DFT results

When InMg (P4/mmm) is measured, the volume is 23.03 Å³/atom (diffraction). Within HISS, InMg (space group P4/mmm) is found to have a V/N of 22.9 Å3/atom.
GePb5C2 (space group Pmm2) was studied in HSE06, where its V/N equals 26.0 Å3/atom.
rhombohedral PtHgF6 (space group R-3) was studied in r2SCAN, where its V/N equals 14.1 Å3/atom.
Within PBEsol, monoclinic Cu2HgSnSe3Te (space group Cm) is found to have a V/N of 25.4 Å3/atom.
Within r2SCAN+SOC, tetragonal Ba2Lu2O5 (space group P4/mmm) (at 4 GPa) is found to have a V/N of 16.5 Å3/atom.
Within PBEsol, monoclinic ZrNb3Pd4Ga4 (space group Cm) is found to have a V/N of 15.5 Å3/atom.
Within HSE12s, monoclinic ZrTa2C (space group C2/m) is found to have a V/N of 16.2 Å3/atom.
Within PET-MAD-S 1.6 (machine-learned potential), monoclinic SbGa3Se4Te2 (space group Cm) is found to have a V/N of 29.7 Å3/atom.
monoclinic Sb4Te4SeS (space group P2/m) was studied in LDA, where its V/N equals 29.0 Å3/atom.
rhombohedral Sr3Zn3BiAs2H3 (space group R3) was studied in PBEsol, where its V/N equals 19.2 Å3/atom.
Within LDA, tetragonal Al2GeSe (space group I-42d) is found to have a V/N of 23.1 Å3/atom.
Within PET-OMat-S (machine-learned potential), tetragonal SrPdZnAl2 (space group I4mm) is found to have a V/N of 20.8 Å3/atom.
Within HSE12s, rhombohedral Hf2PdAl3 (space group R-3m) is found to have a V/N of 17.0 Å3/atom.
Measurements on unstrained Li2O (Fm-3m) find a volume of 8.26 Å³/atom (diffraction). orthorhombic lithium oxide (Li2O) (space group Pnma) (+1% uniaxial strain along [010]) was studied in PET-OMat-S (machine-learned potential), where its V/N equals 7.9 Å3/atom.
Experiment gives Mn2Sb (P4/nmm) a volume of 18.17 Å³/atom (diffraction). Within HSE06, Mn2Sb (space group P4/nmm) (remark: not the ground state; doubtful) is found to have a V/N of 20.8 Å3/atom.
tetragonal SrMo2Si2C (space group P4/mmm) was studied in HSE06, where its V/N equals 16.3 Å3/atom.
In the lab, unstrained Ge (P43212) shows a volume of 20.45 Å³/atom (diffraction). Ge (space group P43212) (+3% biaxial strain in the (001) plane) was studied in GFN1-xTB (tight binding), where its V/N equals 23.2 Å3/atom.
Within PET-OMAD-S (machine-learned potential), orthorhombic CSi5 (space group Imm2) is found to have a V/N of 16.2 Å3/atom.
Within HSE06, triclinic Li2V2Se5S (space group P1) is found to have a V/N of 25.7 Å3/atom.
In experiments on NbCr2 (Fd-3m), the volume is 14.13 Å³/atom (diffraction). Within MS2, C15 NbCr2 (space group Fd-3m) is found to have a V/N of 13.7 Å3/atom.
Ti3Ru2Cu (space group P4/mmm) was studied in PBEsol, where its V/N equals 14.1 Å3/atom.
In experiments on unstrained TeO2 (P41212), the volume is 14.70 Å³/atom (diffraction). Within SevenNet-l3i5 (machine-learned potential), α-TeO2 (space group P41212) (-3% biaxial strain in the (110) plane) is found to have a V/N of 14.8 Å3/atom.
orthorhombic Al3B2As5 (space group Imm2) was studied in r2SCANh, where its V/N equals 18.8 Å3/atom.
Within MACE-MPA-0 (machine-learned potential), rhombohedral PdNi2Sn4 (space group R-3m) (at 8 GPa) is found to have a V/N of 18.4 Å3/atom.
Within PET-OMAD-S (machine-learned potential), cubic YZrF6 (space group Fm-3m) (+1.5% uniaxial strain along [110]) is found to have a V/N of 19.5 Å3/atom.
Si7C (space group I-42m) was studied in MEAM (force field), where its V/N equals 17.6 Å3/atom.
Within r2SCAN, orthorhombic Ba2Ag2Al (space group Immm) is found to have a V/N of 30.6 Å3/atom.
L12-ordered CoPd3 was studied in r2SCAN, where its V/N equals 14.2 Å3/atom.
Within PET-MAD-S 1.6 (machine-learned potential), trigonal Ga2Al2N3As (space group P3m1) (+2% biaxial strain in the (0001) plane) is found to have a V/N of 13.5 Å3/atom.
tetragonal calcium fluoroberyllate (CaBeF4) (space group I4_1/a) was studied in PET-OMat-S (machine-learned potential), where its V/N equals 11.3 Å3/atom.
orthorhombic CdZn2S2Se (space group C222) was studied in r2SCAN, where its V/N equals 20.2 Å3/atom.
Within WC, trigonal LaInAlGe2 (space group P3m1) is found to have a V/N of 23.8 Å3/atom.